Simulation summary

Zn2SSe (R3m), neutral Se vacancy (site 2 of 2), 32-atom cell by PBE0 → theoretical widest gap near the Fermi level 2.873 eV, theoretical gap between filled and empty levels 2.873 eV
TiSnO4 (Cmmm), V substituting for Ti, 1 in 4 by HSE06+D3(BJ) (remark: doubtful) → theoretical widest gap near the Fermi level 3.094 eV
GeBiSbTe4, neutral missing Te atom (next to 3 Bi and 3 Ge) in a sheet, 28-atom cell by PBE → theoretical widest gap near the Fermi level 0.381 eV, theoretical gap between filled and empty levels 0.381 eV
ScAlN2 (Pmn21) by HSE06 → theoretical widest gap near the Fermi level 3.671 eV, theoretical gap between filled and empty levels 3.671 eV
ZrS2, neutral missing Zr atom in a sheet, under -0.75% of biaxial strain in its plane, 36-atom cell by PBEsol (remark: doubtful: the moment doesn't fit the electron count, so bands are partly filled on this k-mesh) → theoretical widest gap near the Fermi level 0.941 eV, theoretical gap between filled and empty levels 0.000 eV
InAl3O6 (R3), Si substituting for Al (site 1 of 3), 1 in 12 by LDA → theoretical widest gap near the Fermi level 3.094 eV, theoretical gap between filled and empty levels 0.000 eV
Mg4TeO7 (F-43m), Ga at the Mg position, 1 in 8 by PBE (remark: doubtful: the k-points may have missed a band edge, or a crossing of bands) → theoretical widest gap near the Fermi level 0.448 eV
InGa2Al2As5 (Cm), neutral missing Ga atom (site 2 of 2), 30-atom cell by HSE06 → theoretical widest gap near the Fermi level 0.533 eV, theoretical gap between filled and empty levels 0.000 eV, net spin moment of the cell 1 μB, largest spin moment on one atom 0.174 μB
Sb2S3, two-dimensional crystal by AM05 → theoretical widest gap near the Fermi level 1.287 eV, theoretical gap between filled and empty levels 1.287 eV
HfZr2TiO8 (Pm), N at the O position (site 6 of 8), 1 in 16 by LDA+U → theoretical widest gap near the Fermi level 2.867 eV, theoretical gap between filled and empty levels 0.127 eV
SiO2 (C2/c), Ge substituting for Si, 1 in 12 by HSE06@PBE → theoretical widest gap near the Fermi level 7.273 eV, theoretical gap between filled and empty levels 7.273 eV [measured: undoped SiO2 (phase not stated): band gap = 9.0 eV (300 K)]
KNaSb2O6 (R3) by HSE06@PBE → theoretical widest gap near the Fermi level 4.200 eV, theoretical gap between filled and empty levels 4.200 eV
K4HgP2 (R-3m) by r²SCAN → theoretical widest gap near the Fermi level 1.297 eV, theoretical gap between filled and empty levels 1.297 eV
willemite-II Si3N4 (I-43d), C at the N position, 1 in 16 by PBE → theoretical widest gap near the Fermi level 2.477 eV, theoretical gap between filled and empty levels 0.855 eV [measured: undoped Si3N4 (amorphous): band gap = 5.0 eV (298 K)]
AsPTe3, two-dimensional crystal by r²SCAN → theoretical widest gap near the Fermi level 0.526 eV, theoretical gap between filled and empty levels 0.526 eV
YAl3O6 (R3), neutral missing Y atom, 40-atom cell by revPBE → theoretical widest gap near the Fermi level 4.820 eV, theoretical gap between filled and empty levels 0.000 eV
Li3Bi (P63/mmc), Sb at the Bi position, 1 in 6 by HSE06@PBE → theoretical widest gap near the Fermi level 0.856 eV, theoretical gap between filled and empty levels 0.856 eV [measured: undoped Li3Bi (Fm-3m): band gap = 0.7 eV (thermal gap)]
HfTiO4 (C2/m) by PBEsol → theoretical widest gap near the Fermi level 2.786 eV, theoretical gap between filled and empty levels 2.786 eV [measured: HfTiO4 (orthorhombic, Pbcn): optical gap = 3.42 eV (film, as deposited, indirect allowed transition, XPS Hf:Ti 0.48:0.52, optical absorption)]
GaAlAs2 (Cm), under -0.8% of biaxial strain in the (100) plane ({0001} on the underlying hexagonal axes) by PBE+D3(BJ) → theoretical widest gap near the Fermi level 0.999 eV, theoretical gap between filled and empty levels 0.999 eV
Sn2SO3 (R-3m), neutral Sn interstitial, 24-atom cell by SCAN → theoretical widest gap near the Fermi level 0.785 eV, theoretical gap between filled and empty levels 0.785 eV
LaN3O6 (R3m) by HSEsol → theoretical widest gap near the Fermi level 4.077 eV, theoretical gap between filled and empty levels 4.077 eV
MgZnO2 (R-3m), N at the O position, 1 in 14 by HSE06 → theoretical widest gap near the Fermi level 2.182 eV, theoretical gap between filled and empty levels 1.386 eV, net spin moment of the cell 1 μB, largest spin moment on one atom 0.472 μB [measured: Mg0.5Zn0.5O (alloy): band gap = 4.5 eV (film, metastable solid solution)]
MgZn3O4 (Pmm2) by r2SCAN+D4 → theoretical widest gap near the Fermi level 1.722 eV, theoretical gap between filled and empty levels 1.722 eV [measured: Mg0.25Zn0.75O (alloy, wurtzite, P63mc): band gap = 3.8 eV (film, 300 K, optical absorption)]
HfZrO4 (Pc) by HSE06@PBE → theoretical widest gap near the Fermi level 5.670 eV, theoretical gap between filled and empty levels 5.670 eV